## Cu3TeS3Cl (space group R3m)
PBEsol results
length of lattice vector a: 7.278 Å
lattice parameter c: 10.14 Å
density: 4.819 g/cm3
mean nearest-neighbour (NN) spacing: 2.294 Å
shortest center-to-vertex distance in the Cl coordination polyhedron: 2.428 Å
d_max from Cl to its first coordination shell: 2.428 Å
experiment: a = 7.35, c = 10.387 Å (diffraction)

## rhombohedral GaAlO3 (space group R32), ε_biax = -1.2% in the (10-10) plane
r2SCAN results
average volume per atom: 8.9 Å3/atom

## orthorhombic BaFe2P2I2 (space group Immm), non-spin-polarized
LDA results
remark: doubtful: it includes the strain energy of another functional's geometry
total energy with respect to the ferromagnetically initialised solution: 41.27 meV per Fe atom

## antiperovskite Ti3TlN
PBEsol results
density: 8.363 g/cm3
mean nearest-neighbour (NN) spacing: 2.251 Å
length of lattice vector a: 4.158 Å
Tl-site bond length averaged over the 12 nearest neighbours: 2.940 Å
experiment: a = 4.191 Å (perovskite)

## cubic Mg4TiSnO8 (space group F-43m)
MACE-MPA-0 (machine-learned potential) results
heat of formation: -2.69 eV per atom

## trigonal NbSn2S3Se3 (space group P3m1), ε_biax = -3% in the (0001) plane
r2SCAN+rVV10 results
theoretical energy band gap: 0.00 eV

## monoclinic ordered Hf0.5Ti0.5O2 (space group P21/c)
PBEsol results
average volume per atom: 11.3 Å3/atom

## monoclinic Pt3Cd4 (space group C2/m), ε_biax = -1.5% in the (001) plane
r2SCAN results
average volume per atom: 20.1 Å3/atom

## cubic strontium stannate, ε_[111] = -2%, uniaxial
rigid-ion Morse (force field) results
strain energy per atom: 3.823 meV/atom
uniaxial stress σ (positive in tension): -4.547 GPa

## cubic Ca3AsCl3 (space group Pm-3m)
LDA results
ν (Hill average): 0.230
longitudinal sound velocity v_l (polycrystalline): 5.509 km/s
polycrystalline transverse sound velocity: 3.261 km/s
θ_D^el: 365.5 K

## tetragonal W2CoCu (space group P4/mmm)
r2SCAN results
near-Fermi-level density of states (DOS, window half-width ≈ 0.2 eV): 0.801 states/eV per atom
average Fermi velocity: 3.752 10⁵ m/s

## trigonal Mo2Ru2CN3 (space group P3m1), at 12 gigapascals
r2SCAN results
near-Fermi-level density of states (DOS, window half-width ≈ 0.2 eV): 0.782 states/eV per atom

## rhombohedral In2GaAlO6 (space group R3)
LDA results
remark: doubtful: it includes the strain energy of another functional's geometry
heat of formation: -2.32 eV per atom

## BiSbSeTe2, nanosheet, +4.5% in-plane uniaxial strain perpendicular to the shortest lattice vector, other dimensions fixed
PBEsol results
electron band mass: 0.09 m₀

## triclinic InGaAlSb3 (space group P1), Imm2-ordered
B3LYP results
remark: doubtful: it includes the strain energy of another functional's geometry
energy relative to the Cm ordering: -0.119 meV/atom

## trigonal Cu2InGaO4 (space group P-3m1)
GW (G0W0@PBE) results
theoretical energy band gap: 1.63 eV

## cubic silica (space group Fd-3m), ε_[001] = +3.6%, uniaxial
PET-OMat-S (machine-learned potential) results
average volume per atom: 17.4 Å3/atom
experiment: unstrained SiO2 (Fd-3m): volume 15.04 Å³/atom (diffraction)

## monoclinic Zr3TiO6Te2 (space group Pm), ε_biax = +0.8% in the (010) plane
r2SCAN results
theoretical smallest direct gap: 0.387 eV

## orthorhombic GeSi8C (space group Imm2)
PBE results
average volume per atom: 18.4 Å3/atom

## BiAlPAs (space group R3m)
PET-OMat-S (machine-learned potential) results
remark: without LO-TO splitting
highest phonon wavenumber at q = 0 (without LO–TO splitting): 406 cm⁻¹

## Ba2SrTi3O9 (space group Cmmm), +2% biaxial strain in the (001) plane
r2SCAN results
length of lattice vector a: 5.731 Å
b-axis lattice constant: 17.17 Å
lattice parameter c: 3.917 Å
density: 5.598 g/cm3
mean nearest-neighbour (NN) spacing: 2.153 Å
shortest center-to-vertex distance in the Ba coordination polyhedron: 2.814 Å

## orthorhombic Cd2ZnF6 (space group Immm)
GLLB-SC results
remark: doubtful
harmonic mean of the directional hole effective masses: 3.293 m₀

## hexagonal titanium dioxide (space group P6222)
r2SCAN+D3(BJ) results
electron band mass: 1.21 m₀
experiment: TiO2 (anatase, I41/amd): electron mass 1 m_e (single crystal)

## rhombohedral Li2Sb2O3Te3 (space group R3), ε_[0001] = -2%, uniaxial
PBEsol results
length of lattice vector a: 5.649 Å
lattice parameter c: 22.12 Å
density: 5.608 g/cm3
mean nearest-neighbour (NN) spacing: 2.339 Å
shortest center-to-vertex distance in the Te coordination polyhedron: 2.917 Å
d_max from Te to its first coordination shell: 3.328 Å

## platinum diselenide, nanosheet, under an in-plane biaxial strain of -2%
SevenNet-0 (machine-learned potential) results
strain energy per atom: 2.913 meV/atom
average in-plane stress (tensile positive): -0.580 N/m

## tetragonal Sc3Ge2N3O4 (space group I-4m2)
r2SCAN results
average volume per atom: 10.6 Å3/atom

## trigonal HfZrSiO6 (space group P3m1)
CHGNet 0.3.0 (machine-learned potential) results
remark: without LO-TO splitting
highest phonon wavenumber at q = 0 (without LO–TO splitting): 652 cm⁻¹

## rock-salt titanium nitride
MEAM (force field) results
average volume per atom: 9.5 Å3/atom
experiment: volume 9.49 Å³/atom (diffraction)

## Li3TaNb2O9 (space group Cm)
LDA results
electron band mass: 0.96 m₀

## tetragonal RbCaScN2 (space group P-4m2)
PBE results
density: 2.713 g/cm3
mean nearest-neighbour (NN) spacing: 2.485 Å
length of lattice vector a: 4.270 Å
lattice parameter c: 6.663 Å
Ca-site bond length averaged over the 4 nearest neighbours: 2.276 Å

## rhombohedral Li2TaNbO6 (space group R3), ε_biax = +1.2% in the (0001) plane
GLLB-SC results
theoretical energy band gap: 6.01 eV

## trigonal Te (space group P3121), at 6 GPa
LDA results
average volume per atom: 27.9 Å3/atom
experiment: Te (P3221) at ambient pressure: volume 33.77 Å³/atom (diffraction)